According to DFT-PBEsol, Al3Cu3N2F6 (space group P-4m2) (under 8 GPa pressure) (remark: doubtful: the gap is so narrow that the bands may be crossed or inverted) has a computed band gap of 0.09 eV.

At the DFT-PBEsol level, V5Sr5Si6 (space group Cm) shows a density of 3.831 g/cm³, a mean distance to the nearest neighbour of 2.504 Å, a lattice constant a of 11.16 Å, a lattice constant b of 11.65 Å, a lattice constant c of 7.773 Å and a β of the conventional cell of 132.4 °.

According to DFT (LDA), Cd2Cu2N (space group P4/mmm) has a density of states within about 0.2 eV of the Fermi level of 0.344 states/eV per atom.

At the DFT-PBE level, BaHfAsBi (space group R3m) shows a density of 8.176 g/cm³, a mean distance to the nearest neighbour of 2.971 Å, a lattice constant a of 4.228 Å, a lattice constant c of 23.61 Å and a mean distance from the As site to its 3 nearest neighbours of 2.777 Å.

According to rev-vdW-DF2, MgSO4 (space group Cmcm) ((001) biaxial strain, ε = -1.5%) (remark: doubtful) has a hole mass (harmonic mean over directions) of 1.950 m_e.

According to DFT (r2SCAN), Li3AlAs2Mo2O14 (space group P-1) has a mean electron effective mass of 2.81 electron masses.

According to DFT (LDA), HgMoTa2 (space group Fm-3m) (under 4 GPa pressure) has a volume of 16.8 Å³ per atom.

At the TPSS level, Al2Ru (space group I4/mmm) (under 10 GPa pressure) shows a volume of 13.1 Å³ per atom.

According to r²SCAN+D3(BJ), GaInSSe (space group Cm) (remark: doubtful: it includes the strain energy of another functional's geometry) has a formation energy of -0.66 eV per atom.

According to DFT-PBE, Ag2InGaO4 (space group P-6m2) has a shear modulus (Hill average) of 34.35 GPa, a Young's modulus (Hill average) of 93.99 GPa, an elastic constant C11 of 167.1 GPa, an elastic constant C12 of 76.92 GPa and an elastic constant C13 of 72.90 GPa.

According to PET-OMat-S (machine-learned potential), Fe3CoB4 (space group Pm) has a shear modulus (Hill average) of 144.0 GPa, a Young's modulus (Hill average) of 365.3 GPa, a Poisson's ratio (Hill average) of 0.269, a longitudinal speed of sound in a polycrystal of 8.017 km/s, a transverse speed of sound in a polycrystal of 4.510 km/s and an elastic Debye temperature of 749.9 K.

In experiments on Fe4CaRbAs4 (P4/mmm), a = 3.876, c = 13.104 Å (1144). At the DFT-PBE level, 1144-type Fe4CaRbAs4 shows a lattice constant a of 3.952 Å and a lattice constant c of 12.47 Å.

At the PET-OMAD-S (machine-learned potential) level, GePb2C2 (space group R3m) (remark: without LO-TO splitting) shows a highest zone-center phonon frequency of 707 cm⁻¹.

According to GW (G₀W₀@PBE), Na3SbS4 (space group I-43m) (+4.5% shear strain between [001] and [110]) has a computed band gap of 3.35 eV.

At the DFT-PBE level, LaSbTe (space group P4/nmm) ((110) biaxial strain, ε = -1.6%) shows a volume of 30.6 Å³ per atom.

Experiment gives MgSe (phase not stated) a formation enthalpy of -65.2 kcal/mol (298 K). At the DFT-PBEsol level, NiAs-type MgSe shows a formation energy of -1.25 eV per atom.

According to PET-OMat-S (machine-learned potential), AlNi2Mo (space group Fm-3m) has a volume of 12.9 Å³ per atom.

When GeO2 (P3221) is measured, the volume is 13.53 Å³/atom (diffraction). According to DFT-PBEsol, α-quartz GeO2 has a volume of 13.7 Å³ per atom.

According to DFT (r2SCAN), a freestanding sheet of KI has an ionization potential of 6.06 eV.

According to MS2, Al4CuIr (space group P4/mmm) has a density of states within about 0.2 eV of the Fermi level of 0.409 states/eV per atom.

According to DFT-PBE, Mg3ZnCd2S3Se3 (space group Cm) (-3% uniaxial strain along [010]) has a mean electron effective mass of 0.17 electron masses.

At the DFT (r2SCAN) level, NbTaO5 (space group P2/m) ((100) biaxial strain, ε = +1%) (remark: doubtful) shows a mean electron effective mass of 0.69 electron masses.

According to DFT-PBE, Ga8Mn3Er4Ge8 (space group P4/mmm) has a lattice constant a of 6.096 Å and a lattice constant c of 11.01 Å.

At the SevenNet-0 (machine-learned potential) level, NiVSi (space group F-43m) shows a shear modulus (Hill average) of 39.43 GPa, a Young's modulus (Hill average) of 109.9 GPa, an elastic constant C11 of 215.0 GPa, an elastic constant C12 of 149.0 GPa, an elastic constant C44 of 44.44 GPa and a Poisson's ratio (Hill average) of 0.393.